Simulation summary

| Formula | Space group | Method | Volume per atom [Å³/atom] | experimental value |
|---|---|---|---|---|
| Cr2O6Pd | P4_2/mnm | GGA-PBE | 10.0 | - |
| BaGaHSi | P-3m1 | r²SCAN | 20.9 | BaGaHSi (P3m1): volume 21.11 Å³/atom (diffraction) |
| FLi4O4P | P2_1 | r²SCAN | 9.6 | - |
| Br6FeRu | P312 | r2SCAN+U | 29.2 | - |